Computed values

With PBEsol, we obtain for half-Heusler NiSbSc a volumetric mass density of 6.806 g/cc, a ⟨d$_{NN}$⟩ of 2.614 Å, a unit cell dimension a of 6.037 Å and an average distance from the Sc site to its 4 nearest neighbors of 2.614 Å. Measurements on it find a = 6.065 Å (MgAgAs type (half-Heusler)).

With PBEsol, we obtain for SrGa2 (space group P6/mmm) a volumetric mass density of 5.028 g/cc, a ⟨d$_{NN}$⟩ of 2.792 Å, a unit cell dimension a of 4.297 Å, a c-axis length of 4.690 Å and an average distance from the Sr site to its 12 nearest neighbors of 3.414 Å. Measurements on it find a = 4.348, c = 4.736 Å (Guinier powder XRD).

Calculations on NSiTi (space group I$\bar{4}$m2, #119) with r²SCAN yield a volumetric mass density of 4.419 g/cc, a ⟨d$_{NN}$⟩ of 1.907 Å, a unit cell dimension a of 4.419 Å, a c-axis length of 6.924 Å and an average distance from the Si site to its 3 nearest neighbors of 2.088 Å.

With PBEsol, we obtain for In$_2$Na$_2$SSe$_3$ (space group Cm, #8) a volumetric mass density of 4.911 g/cc, a ⟨d$_{NN}$⟩ of 2.764 Å, a unit cell dimension a of 13.95 Å, a lattice parameter b of 3.932 Å, a c-axis length of 6.806 Å and an angle between the a and c axes of the conventional cell of 99.38 degrees.